formula	space group	system	functional	remark	result	measured
C5H13Cl3N2Zn	P21	at 2 GPa	DD-PBE0	-	calculated minimum direct energy gap 8.721 eV	-
MnTe	P4/nmm	-	rVV10	not the ground state	near-Fermi-level density of states (DOS, window half-width ≈ 0.2 eV) 0.850 states/eV per atom; spin polarization near the Fermi level 40.30 %; largest local spin magnetic moment μ_spin 1.724 μ_B	MnTe (P63/mmc): ordered moment 4.62 μB (single crystal, for Mn, 2 K, single-crystal neutron diffraction)